Calculated properties

With PET-OMat-S (machine-learned potential), we obtain for Ga6ZnIn (space group P4/mmm, no. 123) a formation energy per atom of 0.04 eV atom⁻¹.

Calculations on Cu4Ti3 (space group I4/mmm, no. 139) (+2% biaxial strain in (001), no Poisson relaxation) with PBEsol+DMFT yield a long-time d-shell moment in the paramagnet (maximum over sites) of 0.377 μ_B, a largest equal-time local magnetic moment of any d shell of 1.700 μ_B and a quasiparticle mass enhancement of 1.345.

With HSE06, we obtain for Nb2Ni (space group I4/mcm) (+1.6% biaxial strain in the (100) plane) an average volume per atom of 15.6 Å³/atom.

Calculations on GaRuGe (space group F-43m, no. 216) with PBEsol yield a single-crystal elastic constant C44 of 27.36 GPa, an intraband plasma frequency ωp (isotropic average) of 6.937 eV, a directionally averaged resistivity–mean free path product of 7.936 10⁻¹⁶ Ω m², a polycrystalline Poisson's ratio ν (Hill average) of 0.427, a speed of sound (longitudinal, polycrystalline) of 4.574 km/s and a shear sound speed (polycrystalline) of 1.631 km/s.

With rVV10, we obtain for InSb3STe5 (space group Pm, no. 6) (remark: without LO-TO splitting) a highest-frequency Γ mode without LO–TO splitting of 164 cm^-1.

Calculations on Cu3SrS4 (space group Cmmm, no. 65) with MACE-MPA-0 (machine-learned potential) yield a highest phonon frequency at q = 0 for the cell used in the calculation of 310.1 cm^-1.

Calculations on ScAgZn2 (space group F-43m) with MACE-MPA-0 (machine-learned potential) (remark: without LO-TO splitting) yield a highest-frequency Γ mode without LO–TO splitting of 195 cm^-1.

With HSE06, we obtain for ZnBeSe2 (space group Pna21, no. 33) a calculated minimum direct band gap of 3.669 eV.

Calculations on SrAg4Sb2 (space group R-3m) with OFR2 yield a formation energy per atom of -0.33 eV atom⁻¹.

Calculations on AgNaSe (space group Cmme, no. 67) with PBEsol yield an electron effective mass of 0.38 m_0.

With PBEsol, we obtain for SnRuLa (space group P4/nmm, no. 129) (remark: without LO-TO splitting) a highest-frequency Γ mode without LO–TO splitting of 207 cm^-1.

Calculations on Sn4Ge3Si3 (space group Imm2, no. 44) with PBEsol yield a formation energy per atom of 0.10 eV atom⁻¹.

Calculations on PdYLiGe (space group F-43m, no. 216) with SevenNet-0 (machine-learned potential) yield a lowest zone-center optical phonon frequency (negative if imaginary) of 111.7 cm^-1.

With N12, we obtain for NH4At (space group Imm2, no. 44) (+2% biaxial strain in (001), no Poisson relaxation) a calculated band gap of 3.03 eV.

With PBEsol, we obtain for cubic Laves phase Ir2Y an average DOS within approximately ±0.2 eV of the Fermi level of 0.667 states/eV per atom.

With PET-OMat-S+D3(BJ) (machine-learned potential), we obtain for Ba3HfZrTiO9 (space group P3m1) an average volume per atom of 14.1 Å³/atom.

With GAM, we obtain for Mg2Pt4Y3Ca (space group C2, no. 5) a formation energy per atom of -0.65 eV atom⁻¹.

With rVV10, we obtain for Pb4S3SeTe4 (space group P3m1) a calculated band gap of 0.00 eV.

Calculations on Co8N (space group Fm-3m, no. 225) with MACE-MPA-0 (machine-learned potential) yield a VRH shear modulus G of 98.71 GPa, an isotropic Young's modulus in the Voigt–Reuss–Hill (VRH) scheme of 251.4 GPa, a single-crystal elastic constant C11 of 285.1 GPa, a single-crystal elastic constant C12 of 135.0 GPa, a single-crystal elastic constant C44 of 118.5 GPa and a polycrystalline Poisson's ratio ν (Hill average) of 0.274.

With TPSS, we obtain for Bi2Ca2RbCs (space group P4mm, no. 99) an average volume per atom of 45.1 Å³/atom.

Calculations on IrRu (space group Pmmn) with PBEsol yield an electron-phonon resistivity at 300 K of 6.8 uOhm cm.

With PBEsol, we obtain for Zn5Mg (space group P-6m2, no. 187) (fixed MgAl5 cell) a c-axis resistivity–mean free path product of 6.826 10⁻¹⁶ Ω m².

With HSE06+D3, we obtain for tungstenite (tungsten disulphide) (space group P63/mmc, no. 194) (sheared by +6.75% between the [0001] and [1-100] axes) a lowest zone-center optical phonon frequency (negative if imaginary) of 14.93 cm^-1.

With PBEsol, we obtain for Mg2BN2Br (space group C2/c, no. 15) a formation energy per atom of -1.17 eV atom⁻¹.

With SG4, we obtain for Si7C (space group Amm2, no. 38) an average DOS within approximately ±0.2 eV of the Fermi level of 0.136 states/eV per atom.

With PET-OMat-S+D3(BJ) (machine-learned potential), we obtain for In2ScN3 (space group P-3m1, no. 164) (-1% (0001) biaxial strain) an energy relative to the unstrained structure of 3.113 meV per atom and an average in-plane stress (tensile positive) of -4.143 GPa.

With AM05, we obtain for AuPdPtHf (space group I-4m2, no. 119) a formation energy per atom of -0.85 eV atom⁻¹.

Calculations on BaNa2S2 (space group I4/mmm, no. 139) with r2SCAN (remark: doubtful) yield an electron effective mass of 0.61 m_0.

Calculations on Cu3N (space group Pm-3m) with PBEsol (remark: without LO-TO splitting) yield a highest-frequency Γ mode without LO–TO splitting of 680 cm^-1. When Cu3N (cubic anti-ReO3, Pm-3m) is measured, the highest zone-centre phonon is 629.1 cm⁻¹ (film, FTIR reflectivity and transmissivity).

Calculations on Sn3VS7Te (space group P3m1) (on the lattice of Sn3ZrS7Te) with HSE06+D3(BJ) yield an average DOS within approximately ±0.4 eV of the Fermi level of 0.086 states/eV per atom, a DOS spin polarization near EF of 53.42 % and a maximum site-projected spin moment of 1.820 μ_B.

With HSE06, we obtain for AlBNAs (space group Pmm2, no. 25) (fixed AlBNP cell) a lowest zone-center optical phonon frequency (negative if imaginary) of 213.4 cm^-1.

With vdW-DF-cx, we obtain for NiO2 (space group P63mc) (+1.5% biaxial strain in the (0001) plane) (remark: doubtful: it relaxed to a cell whose proportions differ from the given one's by over 8%; without LO-TO splitting) a highest-frequency Γ mode without LO–TO splitting of 642 cm^-1.